DFT results

1. Y2CuNi (P4/mmm): r2SCAN+rVV10 resistivity times mean free path, ρλ (along c) 9.613 10⁻¹⁶ Ω m²
2. AgCuZnSnTe4 (I-4), on the lattice of AgCuZnGeTe4: PBEsol calculated band gap 0.00 eV
3. TaTiMo2 (Cmmm), on the lattice of TaWMo2: r2SCAN phonon-limited resistivity at 300 K 21.0 μΩ cm
4. Ca<sub>2</sub>GaSbO<sub>6</sub> (No. 12): PBEsol (remark: without LO-TO splitting) highest zone-center phonon frequency 741 cm-1
5. SrPt<sub>2</sub>Cd<sub>3</sub> (No. 191): BEEF-vdW bulk modulus 67 GPa
6. WTiMo2Te8 (Pmm2), at 2 GPa: vdW-DF-cx density of states within about 0.4 eV of the Fermi level 0.445 states/eV per atom
7. Ti2SeS (Imma): r2SCAN volume 18.3 Å³/atom
8. Ba5CaGa2O2 (I4/mmm): r2SCAN+D4 density of states within about 0.4 eV of the Fermi level 0.653 states/eV per atom
9. SrCa<sub>2</sub>Zn (No. 123): PBEsol (remark: without LO-TO splitting) highest zone-center phonon frequency 165 cm-1
10. Cd4Se3Te (Pmm2): PBE0-1/3 calculated smallest direct gap 2.455 eV
11. Na<sub>3</sub>Ag<sub>3</sub>Sb<sub>2</sub> (No. 166): vdW-DF2 elastic constant C13 14.53 GPa, elastic constant C33 35.17 GPa, elastic constant C44 8.38 GPa, Poisson's ratio (Hill average) 0.350, longitudinal speed of sound in a polycrystal 2.686 km/s, transverse speed of sound in a polycrystal 1.291 km/s
12. t-lanthanum vanadate: PET-OMAD-S (machine-learned potential) bulk modulus 60 GPa; vs observed: LaVO4 (I41/amd): bulk modulus = 93 GPa (nanostructure, high-pressure XRD)
13. cadmium cyanamide (No. 166): r2SCAN calculated band gap 2.78 eV
14. YPt3P (P4mm): PBEsol elastic constant C33 333.7 GPa, elastic constant C44 68.14 GPa, Poisson's ratio (Hill average) 0.324, longitudinal speed of sound in a polycrystal 4.603 km/s, transverse speed of sound in a polycrystal 2.351 km/s, elastic Debye temperature 304.8 K
15. Hf<sub>4</sub>AgCu (No. 123): LAK density of states within about 0.2 eV of the Fermi level 0.411 states/eV per atom
16. ordered Cs<sub>0.5</sub>Rb<sub>0.5</sub>Na<sub>0.25</sub>Li<sub>0.75</sub>S (No. 42): r2SCAN+D3(BJ)-ATM mean electron effective mass 0.34 m_e
17. Sc<sub>2</sub>RuCd<sub>2</sub> (No. 139): PBEsol (remark: without LO-TO splitting) highest zone-center phonon frequency 290 cm-1
18. InAl3N4 (Amm2), -1.5% biaxial strain in the (001) plane: vdW-DF2 calculated smallest direct gap 2.377 eV
19. LaPd<sub>2</sub>Ga<sub>3</sub> (No. 191), on the lattice of LaCu2Ga3: LDA (VWN) density of states within about 0.2 eV of the Fermi level 0.465 states/eV per atom
20. Ba3AlO4F (I4/mcm): SevenNet-0+D3(BJ) (machine-learned potential) shear modulus (Hill average) 33.88 GPa, Young's modulus (Hill average) 89.35 GPa, elastic constant C11 114.0 GPa, elastic constant C12 64.76 GPa, elastic constant C13 59.40 GPa, elastic constant C33 146.6 GPa
21. MnFe<sub>3</sub>Co<sub>2</sub>Ni<sub>2</sub> (No. 21): MEAM (force field) shear modulus (Hill average) 66.12 GPa, Young's modulus (Hill average) 177.5 GPa, highest zone-centre vibration of the computed cell 296.6 cm⁻¹, energy of mixing from Mn2CoNi and Fe2CoNi in the I-4m2 structure 0.515 meV/atom, Poisson's ratio (Hill average) 0.343, longitudinal speed of sound in a polycrystal 5.777 km/s
22. Sc2ZnIn (Fm-3m): r2SCAN phonon-limited resistivity at 300 K 28.5 μΩ cm
23. ordered ZnS<sub>0.25</sub>Se<sub>0.25</sub>Te<sub>0.5</sub> (No. 111): PBEsol elastic constant C13 47.31 GPa, elastic constant C33 81.11 GPa, elastic constant C44 35.53 GPa, Poisson's ratio (Hill average) 0.302, longitudinal speed of sound in a polycrystal 4.198 km/s, transverse speed of sound in a polycrystal 2.235 km/s
24. Hf<sub>2</sub>ZrIn (No. 123): PBEsol (remark: without LO-TO splitting) highest zone-center phonon frequency 179 cm-1
25. CuAu2PdIn (P3m1): PBEsol bulk modulus 128 GPa
26. BaSnSb2O8 (P-3m1): r2SCAN (remark: doubtful: two programs disagree under PBEsol) birefringence (extraordinary less ordinary index) -0.042
27. AgZr<sub>6</sub>Al (No. 123): EAM (force field) volume 22.1 Å³/atom
28. VMoF<sub>6</sub> (No. 148), +1.5% uniaxial strain along [11-20]: PBEsol (remark: without LO-TO splitting) highest zone-center phonon frequency 504 cm-1
29. Na<sub>2</sub>Cu<sub>2</sub>ZrSe<sub>4</sub> (No. 12): PBEsol calculated band gap 0.00 eV
30. Mo<sub>2</sub>AlSb<sub>3</sub> (No. 115): HISS density of states within about 0.2 eV of the Fermi level 0.173 states/eV per atom, spin polarisation near the Fermi level 36.73 %, largest spin moment on one atom 0.938 μB
31. ordered Mg<sub>0.4</sub>Hg<sub>0.6</sub>Se<sub>0.2</sub>Te<sub>0.8</sub> (No. 160): PBEsol lowest optical phonon at the zone centre (negative if imaginary) 14.97 cm⁻¹
32. Sc3CoNi2 (P4/mmm): r2SCAN (remark: doubtful) volume 15.6 Å³/atom